Computed values

According to r2SCAN meta-GGA, ordered In0.2Ga0.8As0.2P0.8 (space group No. 82) (remark: doubtful: it includes the strain energy of another functional's geometry) has a formation energy of -0.47 eV atom⁻¹.
At the rev-vdW-DF2 level, Al3B3In2N8 (space group No. 6) shows a theoretical band gap of 1.81 eV.
At the SevenNet-0 (machine-learned potential) level, ordered Mo0.5W0.5O3 (space group No. 99) shows an atomic volume of 14.5 A^3/atom.
At the optB88-vdW level, As substituting for Se in Ca2SeTe (space group R-3m) (1 in 7) (remark: doubtful: the moment doesn't fit the electron count, so bands are partly filled on this k-mesh) shows a total magnetization of the cell of 0.746 μB and a largest local magnetic moment (spin contribution) of 0.344 μB.
According to BLYP, neutral Cu in an interstitial position in tin monocarbide (space group No. 160) (32-atom cell) has a N(E) within ~0.4 eV of EF of 0.127 states/eV per atom.
According to r2SCAN meta-GGA, strontium disilicide(001) surface (space group No. 213) (4.9 Å film) has an electron work function of 3.31 eV.
As measured, Mn (I-43m) has a work function of 3.76 eV (photoelectric). According to RPBE, elemental manganese(111) surface (space group No. 225) (6.1 Å film) (remark: doubtful) has an electron work function of 4.77 eV.
According to DFT (PBE), the (11-20) surface of PtAu (space group P-6m2) (9.7 Å film) (remark: doubtful: it includes the strain energy of another functional's geometry) has a surface energy per unit area of 1.37 J/m2.
At the PBE+D3(BJ) level, Br2I2InLi (space group No. 10) shows an avg. interlayer spacing of 6.594 Å.
According to DFT (PBE), Sb at the Se position in ordered CdSe0.5Te0.5 (space group No. 160) (1 in 7) has a length of lattice vector a of 4.551 Å, a length of lattice vector c of 22.29 Å, a mean dopant-site bond length (CN = 4) of 2.791 Å and a relative change in volume per atom of 1.118 %.
According to DFT (PBEsol), the (110) surface of AlScGaN3 (space group I4mm) (6.5 Å film) has an ionization potential (IP) of 4.21 eV.
As measured, HfTiO4 (orthorhombic, Pbcn) has an optical gap of 3.42 eV (film, as deposited, indirect allowed transition, XPS Hf:Ti 0.48:0.52, optical absorption). According to HSE06 hybrid DFT, the (001) surface of HfTiO4 (space group P2/c) (10.1 Å film) has a theoretical band gap of 3.71 eV.
As measured, bulk PbSnO3 (Fd-3m) has a band gap of 2.8 eV (powder, UV-vis diffuse reflectance). According to r2SCAN meta-GGA, lead metastannate(110) surface (space group No. 63) (6.2 Å film) has a theoretical Eg (direct) of 2.201 eV.
According to PBE+D3(BJ), a sheet of WSSe (space group R3m) (2 layers) (remark: doubtful) has an ionization potential (IP) of 4.25 eV.
According to rSCAN, the (0001) surface of In (space group P63/mmc) (8.1 Å film) has a N(E) within ~0.2 eV of EF of 0.469 states/eV per atom.
At the HSE06@PBE level, ordered AlP0.25As0.75 (space group No. 25) shows a theoretical maximum bandgap in the neighbourhood of the Fermi energy of 1.969 eV and a theoretical ε(lowest unoccupied) − ε(highest occupied) of 1.969 eV.